C16 Zr2Ni (I4/mcm): theory against experiment

Melting point: expt.: 1393 K | calculated: r2SCAN 1236 K